According to PBEsol, B1 SiC has a D(E) averaged from about 0.2 eV below to about 0.2 eV above E_F of 0.136 states/eV per atom and an energy difference ΔE with respect to the zincblende phase of 654.6 meV atom⁻¹.
At the r2SCAN level, rock-salt TiC (strained +3.38% in shear between [110] and [001]) shows a D(E) averaged from about 0.2 eV below to about 0.2 eV above E_F of 0.135 states/eV per atom, an intraband plasma frequency ω_p (isotropic average) of 3.850 eV, a bulk resistivity × MFP, directional mean of 22.64 10⁻¹⁶ Ω m², an energy relative to the unstrained structure of 6.472 meV atom⁻¹ and a stress in shear of 6.185 GPa.
At the PBEsol level, L12 ScPt3 [Pm-3m] (+1.5% uniaxial strain along [001]) shows a D(E) averaged from about 0.2 eV below to about 0.2 eV above E_F of 0.677 states/eV per atom, an average v_F of 3.897 10⁵ m/s, an intraband plasma frequency ω_p (isotropic average) of 4.851 eV, a free-carrier plasma energy in the ab plane of 4.868 eV, an intraband plasma energy for polarisation parallel to the c axis of 4.817 eV and a bulk resistivity × MFP, directional mean of 10.16 10⁻¹⁶ Ω m².
According to PBE, RuRh [P-3m1, trigonal] has a D(E) averaged from about 0.2 eV below to about 0.2 eV above E_F of 1.000 states/eV per atom, an average v_F of 4.626 10⁵ m/s, an intraband plasma frequency ω_p (isotropic average) of 7.535 eV, a free-carrier plasma energy in the ab plane of 7.994 eV, an intraband plasma energy for polarisation parallel to the c axis of 6.520 eV and a bulk resistivity × MFP, directional mean of 4.924 10⁻¹⁶ Ω m².
According to PBEsol, fcc Ti (+0.8% biaxial strain parallel to (111)) has a D(E) averaged from about 0.2 eV below to about 0.2 eV above E_F of 1.670 states/eV per atom, an average v_F of 3.508 10⁵ m/s, an intraband plasma frequency ω_p (isotropic average) of 5.953 eV, a free-carrier plasma energy in the ab plane of 5.978 eV, an intraband plasma energy for polarisation parallel to the c axis of 5.901 eV and a bulk resistivity × MFP, directional mean of 5.334 10⁻¹⁶ Ω m². As measured, unstrained Ti (P63/mmc) has a plasma energy of 2.52 eV (Drude fit by eye to infrared optical constants).
At the r2SCAN level, TiAgCuAl [P4mm] shows a D(E) averaged from about 0.2 eV below to about 0.2 eV above E_F of 0.638 states/eV per atom and an average v_F of 4.122 10⁵ m/s.
According to revPBE, PdTe2 [P-3m1] has a D(E) averaged from about 0.2 eV below to about 0.2 eV above E_F of 0.505 states/eV per atom and an average v_F of 6.226 10⁵ m/s.
At the RPBE level, NbC [Cmcm] shows a D(E) averaged from about 0.2 eV below to about 0.2 eV above E_F of 0.372 states/eV per atom and an average v_F of 5.390 10⁵ m/s.
According to optB88-vdW, D022 NbAl3 (uniaxial strain ∥ [110]: +1%) has a D(E) averaged from about 0.2 eV below to about 0.2 eV above E_F of 0.128 states/eV per atom.
According to LDA (VWN), Ti2HfC3 [I4/mmm, tetragonal] has a D(E) averaged from about 0.2 eV below to about 0.2 eV above E_F of 0.143 states/eV per atom.
At the r2SCAN level, W2Al3 [I4/mmm] shows a D(E) averaged from about 0.2 eV below to about 0.2 eV above E_F of 0.434 states/eV per atom, a modulus of rigidity (Hill average) of 72.72 GPa, a VRH-averaged elastic modulus E of 190.4 GPa, a C11 of 201.4 GPa, a C12 of 165.5 GPa and a C13 of 114.2 GPa.
According to PBEsol, Ti2NbTaN4 [Cmmm, orthorhombic] has a D(E) averaged from about 0.2 eV below to about 0.2 eV above E_F of 0.415 states/eV per atom, a modulus of rigidity (Hill average) of 183.7 GPa, a VRH-averaged elastic modulus E of 463.4 GPa, a polycrystalline Poisson's ratio ν (Hill average) of 0.261, a polycrystalline longitudinal elastic wave velocity v_l of 7.998 km/s and a v_t (polycrystal) of 4.549 km/s.
At the LDA level, hcp Ru shows a D(E) averaged from about 0.2 eV below to about 0.2 eV above E_F of 0.771 states/eV per atom and an average v_F of 6.747 10⁵ m/s.
According to PBE, alpha-Sn [Fd-3m] has a D(E) averaged from about 0.2 eV below to about 0.2 eV above E_F of 0.059 states/eV per atom.
At the r2SCAN level, ordered Ti0.25Zr0.75N [P4/mmm, tetragonal] shows a D(E) averaged from about 0.2 eV below to about 0.2 eV above E_F of 0.363 states/eV per atom.
According to optB88-vdW, B2 GaRu has a D(E) averaged from about 0.2 eV below to about 0.2 eV above E_F of 0.980 states/eV per atom and an average v_F of 4.424 10⁵ m/s.
According to r2SCAN, Ba2N [R-3m, rhombohedral] (under an applied pressure of 1 GPa) has a D(E) averaged from about 0.2 eV below to about 0.2 eV above E_F of 0.546 states/eV per atom, an average v_F of 3.035 10⁵ m/s, an intraband plasma frequency ω_p (isotropic average) of 2.163 eV, a free-carrier plasma energy in the ab plane of 2.591 eV, an intraband plasma energy for polarisation parallel to the c axis of 0.781 eV and a bulk resistivity × MFP, directional mean of 34.66 10⁻¹⁶ Ω m².
According to r2SCAN, C54 TiSi2 (uniaxial strain ∥ [010]: +0.75%) has a D(E) averaged from about 0.2 eV below to about 0.2 eV above E_F of 0.344 states/eV per atom, an intraband plasma frequency ω_p (isotropic average) of 5.333 eV, a bulk resistivity × MFP, directional mean of 11.97 10⁻¹⁶ Ω m², an energy relative to the unstrained structure of 0.752 meV atom⁻¹ and a uniaxial stress σ (positive in tension) of 2.340 GPa. Experiment gives unstrained TiSi2 (Fddd) a plasma energy of 4.2 eV (Drude fit to optical constants).
At the PBEsol level, GaAl2PN4 [I-42m, tetragonal] shows a D(E) averaged from about 0.2 eV below to about 0.2 eV above E_F of 0.162 states/eV per atom.
According to PBE, RuWN [P4/nmm, tetragonal] (in the unit cell of ZrWN) has a D(E) averaged from about 0.2 eV below to about 0.2 eV above E_F of 0.953 states/eV per atom.
At the PBEsol level, LuAuGe [P63mc] (on the lattice of LaAuGe) shows a D(E) averaged from about 0.2 eV below to about 0.2 eV above E_F of 0.296 states/eV per atom, an intraband plasma frequency ω_p (isotropic average) of 2.280 eV, a free-carrier plasma energy in the ab plane of 2.311 eV, an intraband plasma energy for polarisation parallel to the c axis of 2.216 eV, a bulk resistivity × MFP, directional mean of 37.10 10⁻¹⁶ Ω m² and an in-plane ρλ product of 39.17 10⁻¹⁶ Ω m².
According to PBEsol, TaVMoP3 [P3m1, trigonal] has a D(E) averaged from about 0.2 eV below to about 0.2 eV above E_F of 0.410 states/eV per atom, a modulus of rigidity (Hill average) of 135.4 GPa, a VRH-averaged elastic modulus E of 334.9 GPa, a C11 of 317.0 GPa, a C12 of 109.1 GPa and a C13 of 168.0 GPa.
According to PBE, RuMo [R-3m, rhombohedral] (in the unit cell of RuNi) has a D(E) averaged from about 0.2 eV below to about 0.2 eV above E_F of 0.854 states/eV per atom, an average v_F of 6.920 10⁵ m/s, an intraband plasma frequency ω_p (isotropic average) of 10.74 eV, a free-carrier plasma energy in the ab plane of 11.39 eV, an intraband plasma energy for polarisation parallel to the c axis of 9.315 eV and a bulk resistivity × MFP, directional mean of 3.724 10⁻¹⁶ Ω m².
According to r2SCAN, Ni3Sc2S2 [R-3m] has a D(E) averaged from about 0.2 eV below to about 0.2 eV above E_F of 0.420 states/eV per atom.